DFT results

Q: What does EAM (force field) give for MgZr3 (Pmm2)?
A: The shear modulus (VRH average) is 34.05 GPa, the modulus of elasticity (Hill average) is 92.05 GPa, the ν$_H$ is 0.352, the isotropic aggregate V$_P$ is 5.201 km s⁻¹, the transverse wave speed c$_T$ in a polycrystalline solid is 2.487 km s⁻¹ and the θ$_D$ from elastic constants is 295.1 K.

Q: What does PBEsol give for ordered AlAs$_{0.5}$Sb$_{0.5}$ (Pmn2$_1$) (remark: doubtful)?
A: The total (electronic + ionic) dielectric constant is 12.7.

Task: estimate the HSEsol result for ZrPtSi$_2$ (R$\bar{3}$m).
Answer: calculated energy band gap 0.00 eV

Task: estimate the PBEsol result for SrIn$_2$SnO$_6$ (R3).
Answer: total (electronic + ionic) dielectric constant 12.7

Task: estimate the r2SCAN result for Cu$_2$In (R3m) (fixed Ag$_2$In cell).
Answer: ρλ along the c-axis 10.31 10⁻¹⁶ Ω m²

Task: estimate the r2SCAN result for PdTe (Cmcm).
Answer: cell volume per atom 21.7 Å3/atom
In the lab, PdTe (P63/mmc) shows a volume of 21.17 Å³/atom (diffraction).

Q: What does HISS give for CuAuAg4 (C2/m)?
A: The calculated energy band gap is 0.00 eV.

Task: estimate the PET-OMat-S+D3(BJ) (machine-learned potential) result for CuCNTe (R3m).
Answer: min. optical phonon freq. at Γ (imag. as negative) 102.6 1/cm, average κ$_L$ at 300 K 3.482 W/(m·K), lattice contribution to the thermal conductivity normal to the c axis at 300 K 2.900 W/(m·K), lattice thermal conductivity parallel to c (300 K) 4.645 W/(m·K) and direction-averaged lattice contribution to the thermal conductivity at 300 K with every element isotopically pure 3.497 W/(m·K)